| formula | space group | case | experimental value | method | remark | E_form [eV atom⁻¹] |
|---|---|---|---|---|---|---|
| Fe9Al2Pt | P-3m1 | - | - | DFT-PBEsol | - | -0.12 |
| W2RuCo2Si4 | P3m1, No. 156 | - | - | SCAN | doubtful: it includes the strain energy of another functional's geometry | -0.23 |
| Al2Ga6P2Sb5As | Cm, No. 8 | - | - | MS-B86bl | doubtful: it includes the strain energy of another functional's geometry | -0.20 |
| La4ScSbSe2 | P2/m | - | - | DFT (r2SCAN) | - | -1.24 |
| Ti5In3 | Cmmm | - | - | r²SCAN-L | doubtful: it includes the strain energy of another functional's geometry | -0.11 |
| Ti2MnPd2CoAl2 | P-4m2, No. 115 | - | - | DFT-PBEsol | - | -0.59 |
| HfPdNiAl | P6_3mc, No. 186 | - | - | DFT-PBEsol | - | -0.73 |
| Sn2TiS4Se2 | C2/m | - | - | HSE06+D3(BJ) | doubtful: it includes the strain energy of another functional's geometry | -0.78 |
| InSnSb | P6_3mc, No. 186 | - | - | DFT (r2SCAN) | - | 0.00 |
| KGe6 | Cmcm, No. 63 | - | - | DFT (r2SCAN) | - | -0.03 |
| TiW2CrN4 | P3m1, No. 156 | P3m1 order with 14% unlike pairs | - | PET-OMat-S (machine-learned potential) | - | -0.71 |
| MgCu2O3 | Pmmn, No. 59 | - | - | DFT (r2SCAN) | - | -1.46 |
| HfCr3Al2C2 | P3m1, No. 156 | - | - | r²SCAN+rVV10 | - | -0.18 |
| Nb2SnO6 | C2/c | - | - | hybrid DFT (HSE06) | doubtful: it includes the strain energy of another functional's geometry | -2.49 |
| Rh3Ir5 | I-4m2 | - | - | RPA@r²SCAN | doubtful: it includes the strain energy of another functional's geometry | -0.02 |
| YMn2B6 | Immm, No. 71 | - | - | BLYP | doubtful: it includes the strain energy of another functional's geometry | -0.49 |
| CoNi | R-3m, No. 166 | - | - | PET-OMat-S (machine-learned potential) | - | 0.01 |
| CrGaB2O6 | R-3, No. 148 | - | - | WC | - | -2.21 |
| TiCo2Al | P4/mmm, No. 123 | - | TiCo2Al (Fm-3m): formation enthalpy -220 kJ/mol (powder, 298 K, high-temperature direct synthesis calorimetry) | hybrid DFT (HSE06) | - | -0.29 |
| TaMoCo5Pt | C2 | - | - | DFT (r2SCAN) | doubtful | -0.10 |
| CaZnGe | P6_3/mmc, No. 194 | - | - | optB86b-vdW | - | -0.58 |
| Co8Fe4GaSi3 | Pm-3m, No. 221 | - | - | r²SCAN-L | - | -0.32 |
| CdHg4Se2Te3 | C2/m, No. 12 | - | - | DFT (r2SCAN) | - | -0.15 |
| PtAgCu2Al6 | P3m1, No. 156 | - | - | PET-OMat-S (machine-learned potential) | - | -0.34 |